First-principles data

HSE06 gives the Au-Zn compound AuZn<sub>5</sub> in P-62m (pressurized to 2.5 GPa) a calculated band gap of 0.00 eV. r2SCAN-L predicts that the Ru-Ga compound Ru<sub>3</sub>Ga in Fm-3m has a calculated band gap of 0.00 eV. r2SCAN predicts that the La-Y-Ag compound LaY<sub>4</sub>Ag in P4/mmm has a calculated band gap of 0.00 eV. HSE12s predicts that fluorite CaF<sub>2</sub> (-2.25% [111] uniaxial strain, lateral dimensions fixed) has a calculated band gap of 10.08 eV. When unstrained CaF2 (Fm-3m) is measured, the band gap is 12.5 eV. HSE06 predicts that orthorhombic MgGeN2 in Pna21 has a calculated band gap of 4.14 eV. In experiments on MgGeN2 (Pna21), the band gap is 4.28 eV (film, optical transmittance). rVV10 gives In2TeSe in Cm (+3% uniaxial strain along [010]) (remark: doubtful: it relaxed to a cell whose proportions differ from the given one's by over 8%) a calculated band gap of 0.15 eV. HISS predicts that the Pd-Pt-Sn compound Pd<sub>2</sub>PtSn in P4/mmm (-4.5% biaxial (001) strain at constant perpendicular cell length) has a calculated band gap of 0.00 eV. AK13 gives Se in C2/m (pressurized to 3 GPa) (remark: doubtful: the gap is so narrow that the bands may be crossed or inverted) a calculated band gap of 0.13 eV. As measured, Se (P3121) at ambient pressure has a band gap of 1.85 eV. HSE06 predicts that NbHfCN in R3m has a calculated band gap of 0.00 eV. HISS gives LaPd2SbAs in Cmcm a calculated band gap of 0.00 eV. HSE06 predicts that MoN<sub>2</sub>F<sub>4</sub> in P-1 (+1.6% [100] uniaxial strain, lateral dimensions fixed) (remark: doubtful: a control may not isolate what it is meant to, or may not be quite as described) has a calculated band gap of 2.19 eV. SCAN predicts that NaIn<sub>2</sub>GaBr<sub>4</sub> (sodium indium gallium bromide) in P2/m has a calculated band gap of 1.56 eV. DSH gives Na2SrPbBr6 in R3 (on the lattice of Na2SrPbCl6) a calculated band gap of 5.65 eV. HISS predicts that Cu₂Ga₂SSeTe₂ in C2, No. 5 has a calculated band gap of 1.82 eV. SCAN+rVV10 predicts that the V-Pd compound V<sub>2</sub>Pd in P4/nmm has a calculated band gap of 0.00 eV. SCAN0 gives ordered Ga<sub>0.25</sub>Al<sub>0.75</sub>As in R3m a calculated band gap of 2.85 eV. As measured, Ga0.25Al0.75As (alloy, F-43m) has a band gap of 2.0 eV (300 K, indirect, Schottky barrier photoresponse). HISS+SOC gives KTl3F4 in Pm a calculated band gap of 3.98 eV. HSE06 predicts that Ge<sub>3</sub>S<sub>5</sub>Se in Cm (biaxially strained by +2% in the (001) plane) has a calculated band gap of 0.99 eV. HSE06 predicts that Sr4BeCdP2As2 in Pm has a calculated band gap of 1.04 eV. GW (G0W0@PBE) gives KF2H in P63/mmc a calculated band gap of 11.08 eV. PBEsol gives CN in Pnnm a calculated band gap of 3.76 eV. HSE06 predicts that wurtzite BeSe (biaxially strained by -1.5% in the (11-20) plane) has a calculated band gap of 3.98 eV. Experimentally, unstrained BeSe (F-43m) has a band gap of 4.2 eV. DD-r2SCANH predicts that SrBiBS4 in C2/m (+2.4% biaxial strain in the (100) plane) has a calculated band gap of 3.07 eV. LDA gives Al<sub>2</sub>InP<sub>2</sub>As in Imm2 a calculated band gap of 1.13 eV. B1WC predicts that Sc<sub>2</sub>YN<sub>3</sub> (scandium yttrium nitride) in Pmmn (remark: doubtful) has a calculated band gap of 0.84 eV. mBEEF predicts that the Ta-Mo-Ni compound Ta<sub>2</sub>Mo<sub>3</sub>Ni in R-3m (cell parameters taken from Ta<sub>2</sub>V<sub>3</sub>Ni) has a calculated band gap of 0.00 eV. HSE06+D3(BJ) predicts that PtZrS<sub>3</sub>Te in P3m1 (+1% biaxial (0001) strain at constant perpendicular cell length) has a calculated band gap of 0.37 eV. PBEsol0 predicts that CuAcTeO<sub>6</sub> in P312 ([11-20]–[0001] shear strain: +1.2%) has a calculated band gap of 3.19 eV. OFR2 gives iridarsenite (IrAs<sub>2</sub>) in P2<sub>1</sub>/c a calculated band gap of 0.81 eV. Experiment gives IrAs2 (P21/c) an optical gap of 1.0 eV (300 K, direct, approximate). B3LYP gives WSSe in R3m (+0.5% biaxial strain in the (0001) plane) a calculated band gap of 1.91 eV. In experiments on WSSe (R3m), the optical gap is 1.84 eV (film, 1 layer, photoluminescence band centre). HSE06 gives the Co-Ni-Cd compound CoNi<sub>2</sub>Cd<sub>3</sub> in P4/mmm (cell parameters taken from CoNi<sub>2</sub>Ga<sub>3</sub>) a calculated band gap of 0.00 eV. HSE06 predicts that Ba<sub>3</sub>Sc<sub>4</sub>O<sub>9</sub> (barium scandium oxide) in R-3 has a calculated band gap of 4.99 eV.